First-principles data

CaAgAs (P-62m, no. 189); DFT-PBEsol; volume 20.6 Å³ per atom [experiment: volume 21.32 Å³/atom (diffraction)]
GeTe, Sb incorporated on the Ge sublattice in a sheet, Sb doping level: 25%; DFT-PBE; work function 3.66 eV
Ga5P2As3(010) surface (Cm, no. 8), 5.9 Å thick; HSE06@PBE; ionization potential 5.50 eV
α-Sn (Fd-3m), (110) surface, 4.7 Å film, hydrogen-capped; DFT (r2SCAN); ionization potential 5.03 eV
BaCaSi4(110) surface (C222_1, no. 20), 19.5 Å thick; DFT-PBEsol; work function 2.73 eV
Tc2Al (I4/mmm), neutral Al vacancy, 27-atom cell, Al-rich; DFT-PBEsol; formation energy 3.42 eV
Na3LiAgCl3Br2 (Imm2); DFT-PBEsol; bulk modulus 29 GPa
Zr4N4Cl3Br, nanosheet; DFT (r2SCAN) (remark: doubtful); ionization potential 6.81 eV